We ran rVV10 on BaTl2S2 (R-3m) and found that its volume is 32 Å³/atom.
When CrRb2CsF6 (Fm-3m, No. 225) is calculated with PET-OMat-S (machine-learned potential), the volume is 21 Å³/atom.
We ran PET-OMat-S (machine-learned potential) on RuNiCu4 (P4/mmm) and found that its volume is 12 Å³/atom.
When In4PdNi3Sr4 (Pm, No. 6) is calculated with SevenNet-l3i5 (machine-learned potential), the volume is 24 Å³/atom.
When Fe5Pt3PdNi (P4mm) is calculated with r²SCAN, the volume is 13 Å³/atom.
We ran GGA-PBEsol on GaAl3IrCo3 (Pmmm, No. 47) and found that its volume is 12 Å³/atom.
We ran GGA-PBEsol on Hf4GaC2Te (Amm2) and found that its volume is 16 Å³/atom.
When GaCdZnLiSe4 (I-4, No. 82) is calculated with MACE-MPA-0 (machine-learned potential), the volume is 25 Å³/atom.
We ran PET-MAD-S 1.6 (machine-learned potential) on SrPo (Fm-3m, No. 225) and found that its volume is 40 Å³/atom. Experimentally, it has a volume of 39.23 Å³/atom (diffraction).
We ran GGA-PBEsol on Co4Hf3Si4 (Immm, No. 71) and found that its volume is 13 Å³/atom.
When Cu7Ag3 (P4/mmm, No. 123) is calculated with EAM (force field) (remark: doubtful: it relaxed to a cell whose proportions differ from the given one's by over 8%), the volume is 13 Å³/atom.
When Au2CaSr3O4Cl2 (Pm, No. 6) is calculated with GGA-PBEsol, the volume is 21 Å³/atom.